According to revTPSS, B2 NiAl has a calculated bandgap energy of 0.00 eV. In experiments on NiAl (Pm-3m), the band gap is 0 eV (CsCl structure, metallic, no gap).
At the HSE06+D3 level, GaSBr (C2/m) (on the lattice of AlSBr) shows a calculated minimum vertical band gap of 3.567 eV.
According to PBEsol, ZrAuGa intermetallic (#216) has a Poisson's ratio (Voigt–Reuss–Hill average) of 0.322, a vL (polycrystal) of 4.514 km s⁻¹, a S-wave velocity of the polycrystalline material of 2.311 km s⁻¹ and a θD^el of 283.6 K.
At the PET-OMat-S+D3(BJ) (machine-learned potential) level, sodium lithium gold carbide (Na₂LiAu₃C₆) (#155) shows a volume per atom of 18.9 A^3/atom.
At the PET-OMat-S (machine-learned potential) level, TaHfWMo intermetallic (#99) shows a C44 of 37.38 GPa, a Poisson's ratio (Voigt–Reuss–Hill average) of 0.391, a vL (polycrystal) of 4.035 km s⁻¹, a S-wave velocity of the polycrystalline material of 1.709 km s⁻¹ and a θD^el of 220.7 K.
According to r2SCANh+SOC, ordered ZnYCuAs₁.₅P₀.₅ (#8) has a calculated bandgap energy of 0.54 eV.
At the optB88-vdW level, ruthenium silicide (Ru₂Si) (#225) (at 8 GPa) shows a calculated bandgap energy of 0.00 eV.
At the PBEsol level, C (Fd-3m) (+2.4% uniaxial strain along [111], other dimensions held) (remark: without LO-TO splitting) shows a highest-frequency Γ mode without LO–TO splitting of 1297 cm-1. In the lab, unstrained C (diamond, Fd-3m) shows a highest zone-centre phonon of 1333 cm⁻¹ (single crystal, confocal micro-Raman).
At the PBEsol level, Sc₂Ru₃Sn intermetallic (#65) shows a ΔEf of -0.49 eV per atom.
According to MACE-MPA-0 (machine-learned potential), Ru₄NiAu intermetallic (#123) has a lowest zone-center optical phonon frequency (negative if imaginary) of 62.33 cm-1.
According to LDA, ordered Hg₀.₅Zn₀.₅Se₀.₇₅Te₀.₂₅ (#8) (-2.4% biaxial strain in the (001) plane) has a calculated bandgap energy of 0.00 eV.
At the BEEF-vdW level, Ti₃IrRhIn₃ intermetallic (#174) shows a calculated bandgap energy of 0.00 eV.
According to HSE06, HfNbCSn (#187) has a ΔEf of -0.68 eV per atom.
At the evGW0@r2SCAN level, KNaCdTe2 (I-4m2) shows a calculated minimum vertical band gap of 2.090 eV.
At the HSE06 level, Ba3Mg2Cu2P4 (P-3m1) (remark: without LO-TO splitting) shows a highest-frequency Γ mode without LO–TO splitting of 348 cm-1.
At the r²SCAN level, Ba4O3 (P-43m) (+3.6% biaxial strain in the (111) plane) shows a calculated bandgap energy of 0.28 eV.
According to PBEsol, NbNiCuAl intermetallic (#216) has a ΔEf of -0.29 eV per atom.
According to SevenNet-l3i5 (machine-learned potential), ScHfTi2N4 (P2/m) has a ΔEf of -1.84 eV per atom.
According to HSE06, gallium germanide (GaGe) (#129) (remark: doubtful: it includes the strain energy of another functional's geometry) has a ΔEf of 0.27 eV per atom.
According to MACE-MPA-0 (machine-learned potential), ordered Mg₀.₅Zn₀.₅Hf₀.₂₅Zr₁.₇₅ (#107) has a volume per atom of 21.6 A^3/atom.
According to MACE-MPA-0 (machine-learned potential), Ba₂MgInZn₂Ga₄ (#21) has a S-wave velocity of the polycrystalline material of 2.137 km s⁻¹ and a θD^el of 243.1 K.
At the PET-OMat-S+D3(BJ) (machine-learned potential) level, Hf₃SeS₅ (#146) shows a B0 of 38 GPa.
According to HSE06, ZrNH (F-43m) has a volume per atom of 10.3 A^3/atom.
According to HSE06, MnCo₂Sn₄ intermetallic (#166) has a calculated bandgap energy of 0.00 eV.
According to HISS, ordered Sc₂Hf₀.₅Ti₀.₅In₃ (#139) has a volume per atom of 21.6 A^3/atom.
According to LDA, ordered Ca₀.₅Sr₀.₅F (#166) has a calculated bandgap energy of 0.00 eV.
According to r²SCAN, ordered KMg₀.₅Zn₀.₅AuSe₂ (#21) has a mean electronic dielectric constant ε∞ of 5.111 and an isotropically averaged refractive index n(λ → ∞) of 2.261.
At the PBEsol level, KNaLiAlH6 (F-43m) shows an εs of 11.6.
According to PBEsol, ordered Rb₀.₅K₁.₅Po (#115) has a B0 of 12 GPa.
According to PET-OMAD-S (machine-learned potential), Nb₂Zr₄B₃C (#5) has a ΔEf of -0.47 eV per atom.
At the r²SCAN level, ZnSnSb2 (I-42d) (-0.75% biaxial strain in the (110) plane) (remark: without LO-TO splitting) shows a highest-frequency Γ mode without LO–TO splitting of 203 cm-1.
At the optB88-vdW level, ordered SrSe₀.₈Te₀.₂ (#71) (+3.6% uniaxial strain along [001]) shows a strain energy Es of 7.659 meV per atom and an applied uniaxial stress (σ > 0 for tension) of 2.115 GPa.